First-principles data

At the HSEsol level, cubic Mg2Ge shows a bulk modulus of 56 GPa. Measurements on it find a bulk modulus of 54.6 GPa (single crystal, from measured single-crystal elastic constants). According to BEEF-vdW, tetragonal TlInSe2 has a formation energy of -0.6 eV/atom. At the r²SCANh level, orthorhombic Eu3Sb4S9 in Pnma, orthorhombic shows a calculated band gap of 0.3 eV. According to RPBE, eulytite (Bi4Si3O12) has a bulk modulus of 39 GPa. At the BEEF-vdW level, rhombohedral AgBiP2Se6 in R-3, rhombohedral shows a calculated band gap of 1.4 eV. When it is measured, the band gap is 1.4 eV (powder, 295 K, diffuse reflectance). At the r²SCAN+D4 level, Bi6Cu3S10I in Pnma shows a volume of 24 Å³/atom. In the lab, it shows a volume of 23.98 Å³/atom (296 K, diffraction). According to DFT (r2SCAN), wurtzite-derived BeSiN2 has a cohesive energy of 5.91 eV per atom. At the DFT (PBEsol) level, beta-NaFeO2 shows a lattice constant a of 5.643 Å, a lattice constant b of 6.991 Å and a lattice constant c of 5.384 Å. In experiments on NaFeO2 (Pna21), a = 5.672, b = 7.136, c = 5.377 Å (diffraction, on the paper's own axes). At the optB88-vdW level, orthorhombic MoI2 in Cmce, orthorhombic shows a spin moment of Mo of 0.00 μB. At the OFR2 level, orthorhombic CdSb in Pbca, orthorhombic shows a bulk modulus of 47 GPa. According to DFT (PBE), orthorhombic Ni3B in Pnma, orthorhombic has a lattice constant a of 5.185 Å, a lattice constant b of 6.642 Å and a lattice constant c of 4.398 Å. Experimentally, Ni3B (Pnma) has a = 5.222, b = 6.617, c = 4.392 Å (polycrystal, 293 K, Guinier powder X-ray diffraction, on the paper's own axes). At the r²SCANh level, nickelphosphide (Ni3P) shows a volume of 10 Å³/atom. In experiments on Ni3P (I-4), the volume is 10.98 Å³/atom (diffraction).